Simulation summary

| crystal | symmetry | system | functional | remark | result | experiment |
|---|---|---|---|---|---|---|
| ordered LiTe0.5S1.5 | P21/c | (001) surface, t_film = 3.8 Å | sX-LDA | - | calculated minimum vertical band gap 2.386 eV | bulk LiTe0.5S1.5 (P21/c): optical gap = 1.95 eV (at an unstated temperature, from the optical absorption spectrum) |
| ordered Zr0.5Ti0.5Si2 | Pmma | - | PBEsol+DMFT | - | largest local d moment surviving at long times in the paramagnet 0.073 μB; largest instantaneous d-electron local moment 1.630 μB; quasiparticle mass enhancement 1/Z 1.057 | - |
| Pd9Ca2Sb4 | P-3m1 | - | OFR2 | doubtful: it includes the strain energy of another functional's geometry | formation enthalpy -0.55 eV atom⁻¹ | - |
| InLa5Se4 | I4/m | - | AM05 | doubtful: it includes the strain energy of another functional's geometry | formation enthalpy -1.67 eV atom⁻¹ | - |
| RbHS | R3m | - | HSE06 | - | calculated band-gap energy 4.18 eV | - |
| YNiSn | P31m | - | OFR2 | - | near-Fermi-level density of states (DOS, window half-width ≈ 0.4 eV) 0.451 states/eV per atom | - |
| In2AlPAs2 | P1 | neutral As interstitial, 24-atom cell | PBEsol+D3(BJ) | - | calculated energy gap between occupied and unoccupied states 0.000 eV | - |
| Zn2CdS3 | R3m | (11-20) surface, t_film = 7.8 Å | HSE06 | - | mean nearest-neighbor separation 2.322 Å; distance between the top and bottom atomic planes of the slab 6.635 Å; shortest nearest-neighbor distance 2.248 Å | - |
| ZnCuBa2 | R3m | - | PBEsol | - | θD^el 118.0 K | - |
| MgBi2Te4 | R-3m | - | LDA | - | hole effective mass (harmonic mean over directions) 0.367 m_0 | - |
| Ir6MnTi5 | P2/m | (001) surface, t_film = 13.2 Å | r2SCAN | not the ground state | magnetic moment per atom 0.33 Bohr magnetons per atom | - |
| K2H6CoP2O8 | C2/m | neutral H vacancy (next to 1 P), 38-atom cell | HSE06 | - | calculated largest eigenvalue gap in the neighborhood of the Fermi level 2.981 eV; calculated energy gap between occupied and unoccupied states 2.981 eV; cell spin magnetic moment 5 μB; maximum site-projected spin moment 2.709 μB | - |